Computed values

ordered ZrS$_{1.5}$Se$_{0.5}$ [P3m1] by DFT (LDA) -> calculated band gap 0.4 eV
BiCu$_6$Ga [P$\bar{6}$m2], +1% biaxial strain in the (0001) plane, other dimensions held by DFT (PBE) -> calculated band gap 0.0 eV
In2AlGaO6 [R3], +2% biaxial strain in the (0001) plane, other dimensions held by HSE06@PBE -> calculated band gap 3.4 eV
CdO$_2$Sn [P2$_1$/m] by DFT (LDA) -> calculated band gap 0.5 eV
alpha-TiNBr [Pmmn], -1.5% biaxial strain in the (001) plane by HSEsol -> calculated band gap 1.6 eV
hexagonal diamond silicon, +1.2% uniaxial strain along [1-100] by HSE06@PBE -> calculated band gap 0.8 eV [measured: unstrained Si (4-layer polytype, P63/mmc): band gap 1.2 eV (optical transmission)]
O$_6$Sr$_2$TiZr [P4mm] by DFT (LDA) -> calculated band gap 1.8 eV
AsCaIZn [Pmm2] by LDA (VWN) -> calculated band gap 0.9 eV
C$_2$TaW$_3$ [P6$_3$/mmc], at 12 GPa by DFT (PBE) -> calculated band gap 0.0 eV
zinc-blende tin carbide by hybrid DFT (HSE06) -> calculated band gap 1.6 eV
6H-silicon carbide [P6$_3$mc], started as P63mc (form 1) by HSE06@PBE -> calculated band gap 3.0 eV [measured: band gap 2.9 eV (6H, 300 K, indirect)]
C$_5$Ta$_3$W$_2$ [C2/m], on the lattice of Ta3Nb2C5 by WC -> calculated band gap 0.0 eV
dicopper antimonide [P4/nmm], -1% uniaxial strain along [110] by AM05 -> calculated band gap 0.0 eV [measured: unstrained Cu2Sb (P4/nmm): band gap 0 eV (a metal, no gap)]
CsLiTa2O6 [Fm-3m] by HSE06@PBE -> calculated band gap 3.9 eV
ordered Ge$_{1.5}$Si$_{1.5}$N$_4$ [C2], -4.5% uniaxial strain along [001], other dimensions held by PBE+D3(BJ) -> calculated band gap 3.1 eV
ordered Mo$_{0.5}$W$_{0.5}$O$_3$ [P4mm], +3% uniaxial strain along [100], other dimensions held by DFT (PBE) -> calculated band gap 0.2 eV